According to SCAN, pyrite PdSe2 (-2% uniaxial strain along [111]) has a density of states within about 0.4 eV of the Fermi level of 0.534 states/eV per atom. According to DFT-r2SCAN, CsMn2P2 (No. 139) (spins alternating (100) planes) has a density of states within about 0.4 eV of the Fermi level of 0.549 states/eV per atom and a largest spin moment on one atom of 2.860 μB. As measured, CsMn2P2 (I4/mmm) has an ordered moment of 2.94 μB (for Mn, 3.5 K, neutron powder diffraction). According to DFT-r2SCAN, Nb2WMoS8 (No. 25) has a density of states within about 0.4 eV of the Fermi level of 0.398 states/eV per atom. At the DFT-PBEsol level, Hf3TiW8 (No. 160) (-1.6% uniaxial strain along [0001]) shows a density of states within about 0.4 eV of the Fermi level of 0.475 states/eV per atom, an energy relative to the unstrained cell of 4.166 meV/atom and a uniaxial stress, positive in tension of -4.575 GPa.